CuO₈V₃ in C2/m, biaxially strained by -0.5% in the (010) plane / SevenNet-l3i5 (machine-learned potential) / energy relative to the unstrained cell 0.131 meV/atom / mean in-plane stress, positive in tension -0.324 GPa
ZrTi3O8 in Pm, +2.4% uniaxial strain along [010], other dimensions held / r2SCAN meta-GGA (remark: doubtful) / electron effective mass 3.98 electron masses
CdCo₂SnZn₂ in Amm2, with the lattice vectors of Co₂Zn₂SnGe / r2SCAN meta-GGA / density of states within about 0.2 eV of the Fermi level 0.467 states/eV per atom
Mn₃SSnTe₃ in P3m1 / DFT (PBEsol) / volume 30.3 Å³ per atom
Cu2HgGeS2Se2 in Fmm2 / HSE06 hybrid DFT / calculated smallest direct gap 0.877 eV
Ir2Ga5 in C2/c / DFT (PBEsol) / lowest optical phonon at the zone centre (negative if imaginary) 67.42 cm⁻¹
Ga₃In₂N₅ in Cm / DFT (PBEsol) / calculated smallest direct gap 0.506 eV; vs measured: Ga3In2N5 (alloy, P63mc): band gap = 2.05 eV (film, optical transmission)
CsKH2Cl4 in I422 / SCAN / electron effective mass 0.44 electron masses
Al₃IrTa₂ in P6₃/mmc, under 16 GPa pressure / WC / density of states within about 0.4 eV of the Fermi level 0.490 states/eV per atom
InMn₂Pt in F4̄3m / MACE-MPA-0 (machine-learned potential) / shear modulus (Hill average) 26.78 GPa / Young's modulus (Hill average) 75.13 GPa / elastic constant C11 132.7 GPa / elastic constant C12 127.1 GPa / elastic constant C44 76.38 GPa / Poisson's ratio (Hill average) 0.403
As₄Ba₃Bi in Immm, uniaxially strained by +2.25% along [001] / optB88-vdW / energy relative to the unstrained cell 2.388 meV/atom / uniaxial stress, positive in tension 1.005 GPa
EuGaPb in P6₃/mmc / r2SCAN meta-GGA / magnetic moment 2.33 μB per atom
Nb₂PtW in Amm2, with the lattice vectors of WMo₂Pt / HSE03 / calculated band gap 0.00 eV
AlLuSe₄Zn in I4̄, under 2 GPa pressure / DFT (PBEsol) / median energy of the optical transitions 4.612 eV
tetragonal Si₂Sr / HSE06 hybrid DFT (remark: doubtful: it includes the strain energy of another functional's geometry) / formation energy -0.34 eV per atom; vs measured: formation enthalpy = -120.9 kJ/mol (298 K, Knudsen effusion mass spectrometry and weight loss)
AuPbZn₂ in P4/mmm / PET-OMAD-S (machine-learned potential) / elastic constant C44 5.46 GPa / Poisson's ratio (Hill average) 0.436 / longitudinal speed of sound in a polycrystal 2.678 km/s / transverse speed of sound in a polycrystal 0.901 km/s / elastic Debye temperature 114.1 K
Pb₃S₂Te in P6₃mc / SevenNet-0 (machine-learned potential) / lowest optical phonon at the zone centre (negative if imaginary) 12.94 cm⁻¹
Al₃As₇Ga₃In in R3m, -2.25% (0001) biaxial strain, out-of-plane dimension fixed / DFT (PBEsol) / hole mass (harmonic mean over directions) 0.203 m_e / energy relative to the unstrained cell 13.11 meV/atom / mean in-plane stress, positive in tension -4.175 GPa
CuNa₂PS₄ in I4̄2m / DSH / calculated smallest direct gap 3.091 eV / median energy of the optical transitions 7.596 eV
W4Mo3 in I4/mmm / r2SCAN meta-GGA (remark: doubtful) / density of states within about 0.2 eV of the Fermi level 0.442 states/eV per atom
Nb₂O₉Pb₃Zr in P3̄m1 / r2SCAN+rVV10 / density of states within about 0.4 eV of the Fermi level 0.337 states/eV per atom
Ga₃MgNi₄ in R3̄m, under 8 GPa pressure / HSE06 hybrid DFT / density of states within about 0.2 eV of the Fermi level 0.270 states/eV per atom
CrPdS₄ in P2/m / r2SCAN+rVV10 / mean distance from the S site to its 3 nearest neighbours 2.379 Å
Au₂CoSc₃ in P4/mmm / DFT (PBEsol) / formation energy -0.66 eV per atom